Simulation summary

compound, symmetry, system, theory, remark, computed VBM–CBM gap [eV], measured
NbVO5, P4/n, -, r2SCAN+U+rVV10, -, 2.3, -
CuGaMnSe3, Cc, -, HSE, -, 1.7, -
Ga2S4Zn, P-42m, -, HSE, -, 3.2, -
ScGaO3, P63cm, -, DD-RSH-CAM with spin-orbit coupling, -, 6.2, -
wolframite-type NbO4Sc, -, start: r²SCAN, GW (G₀W₀@r2SCAN), -, 5.5, "band gap = 4.8 eV (monoclinic wolframite-type, powder, UV-vis diffuse reflectance)"
AsCuGa2S2, I-4m2, -, HSE, -, 1.2, -
P4SiSnZn2, I-4, -, DD-r2SCANH with spin-orbit coupling, -, 2.0, -
ScSbS3, P21/m, -, DD-RSH-CAM with spin-orbit coupling, -, 1.5, -
MgNi9O10, P-1, -, r2SCAN+U, -, 3.5, -
CdMg2O3, Immm, -, r2SCAN0, -, 4.6, -
NaSrDyWO6, F-43m, -, HSE, 4f levels left out, 4.0, -
spinel Co2MgO4, -, -, HSE, -, 4.2, -
AgCd2GaS4, Pmn21, -, r²SCAN, -, 1.6, band gap = 2.15 eV (300 K)
BaO2Zn, P3121, -, HSE, -, 3.9, -
Ba3BiN, P63/mmc, -, HSE, -, 1.4, -
Cu3HgI3, C2/m, -, HSE, -, 3.0, -
CaGeO5Ti, C2/c, -, DD-r2SCANH with spin-orbit coupling, -, 5.4, -
AlBaFO4Sr2, I4/mcm, -, HSE, -, 6.1, -
LiO6TaTe, R3, start: r²SCAN, GW (G₀W₀@r2SCAN), -, 4.9, -
Ca2HgO3, R-3m, -, HSE, -, 3.6, -
Ca2CuZn2P3, P63/mmc, -, an optimally tuned hybrid with spin-orbit coupling, -, 0.9, -
InSe3, P1, -, HSE, -, 1.3, -
hexagonal Y2O2S, P-3m1, -, an optimally tuned hybrid with spin-orbit coupling, -, 4.9, band gap = 4.6 eV
AlNTi2, Cmcm, spin-unpolarized, r²SCAN, -, 0.0, "AlNTi2 (MAX phase, P63/mmc): band gap = 0 eV (a metal, no gap)"